First-principles data

Within r²SCAN, Al7KSi2F30 [R-3m, #166] is found to have a shear modulus of 30 GPa and a Young's modulus of 68 GPa.
The (10-12) surface of Hf10Ga7 [P-31m] was studied in r²SCAN, where its surface energy equals 1.88 J/m².
Within HSE06, SnGe4Si11 [F-43m] is found to have a theoretical least direct gap of 0.80 eV and a theoretical band gap with spin-orbit coupling of 0.70 eV.
Within r²SCAN, AlAs is found to have a volume of 22.9 Å³ per atom. Measurements on AlAs (F-43m) find a volume of 22.67 Å³/atom (diffraction).
Al3GaLi2O4N2 [Pmc2_1, #26] was studied in r2SCAN+rVV10, where its bulk modulus equals 129 GPa.
B20 MnSi was studied in HSE06, where its theoretical band gap equals 0.00 eV. In experiments on MnSi (P213), the band gap is 0 eV (a metal, no gap).
Mg9In2O12 [P-3m1] was studied in HSE06, where its theoretical band gap equals 4.46 eV.
Zr2Si2AsTe [P4mm, #99] was studied in r²SCAN, where its density equals 6.23 g/cm³, its cohesive energy equals 5.15 eV/atom and its states at Fermi level equals 0.286 per eV per atom.
AgCu2TaTe2S2 [P222] was studied in r²SCAN, where its shear modulus equals 19 GPa and its Young's modulus equals 48 GPa.
Within r²SCAN, TiHf8ScN12 [Cm, #8] is found to have a theoretical band gap of 0.00 eV.
Within r2SCAN+rVV10, Be2HgSe3 [C222_1, #20] is found to have a formation energy of -0.65 eV per atom.
Zr2La2O5S2 [I4/mmm, #139] was studied in HSE06, where its theoretical least direct gap equals 3.27 eV and its theoretical band gap with spin-orbit coupling equals 3.20 eV.
Within r2SCAN+rVV10, AlCsO2 [Fd-3m, #227] is found to have a bulk modulus of 105 GPa.
V4Ti2Ge3C4 [P-6m2, #187] was studied in r²SCAN, where its density equals 6.12 g/cm³, its energy above competing phases equals 32 meV/atom, its cohesive energy equals 6.00 eV/atom and its states at Fermi level equals 0.44 per eV per atom.
Sc2ZrInP2S2 [R-3m] was studied in r²SCAN, where its density equals 4.26 g/cm³, its energy above competing phases equals 63 meV/atom, its cohesive energy equals 5.16 eV/atom and its states at Fermi level equals 0.19 per eV per atom.
KCa4P2I3 [R-3m] was studied in r²SCAN, where its bulk modulus equals 31 GPa.
Within r²SCAN, Sc2SnO [Pnma] is found to have a largest atomic moment of 0.19 μB, a magnetisation of 0.05 T and a size of the spin polarisation at Fermi level of 58 %.
the (0 1 2) CaGeO3 perovskite surface [Pnma, #62] was studied in r²SCAN, where its ionization energy equals 6.84 eV.
Within r²SCAN, Sc3InN4 [Pm-3m] is found to have a formation energy of -1.57 eV per atom.
GaN2H5F2 [Pc, #7] was studied in r2SCAN+rVV10, where its magnetic moment equals 0.00 μB per atom.
A neutral O-site vacancy (V_{O}) in Sc3NiO6 [P-1, #2] was studied in r²SCAN, where its change of the net moment by a vacancy equals 2 μB.
Within HSE06, HgC12F23 [P-1, #2] is found to have a theoretical band gap with spin-orbit coupling of 5.12 eV.
Within r²SCAN, Hg2Ag2SiSeS4 [P2_1, #4] is found to have a formation energy of -0.38 eV per atom.
Within r²SCAN, the (2 1 3) Ag3Pd surface [I4/mmm, #139] is found to have a surface energy of 1.18 J/m².
Within r²SCAN, the (1 1 0) half-Heusler IrHfAs surface [F-43m, #216] is found to have a work function of 3.97 eV.
Within r²SCAN, CaSrO2 [I4_1/amd, #141] is found to have a magnetic moment of 0.00 μB per atom.
H3OHgF3 [R-3, #148] was studied in r2SCAN+rVV10, where its formation energy equals -1.44 eV per atom.
the (0 0 1) Nb4Sn3PbO12F4 surface [P2/c, #13] was studied in r2SCAN+rVV10, where its surface energy equals 0.83 J/m².
the (0 0 1) Ag14Pt8F surface [P2/m, #10] was studied in RPBE, where its adsorption energy of O by RPBE equals 2.61 eV, its adsorption energy of OOH by RPBE equals 4.35 eV and its adsorption energy of O less that of OOH by RPBE equals -1.74 eV.
Within r²SCAN, Ti4ON [I41md] is found to have a volume of 12.2 Å³ per atom.
A neutral N-site vacancy (V_{N}) in HfScLi2N3 [P2/m, #10] (N-rich regime) was studied in r²SCAN, where its formation energy equals 3.93 eV.
Within GGA-PBEsol, Pd3BeAl2 [Cmmm] is found to have a theoretical band gap of 0.00 eV.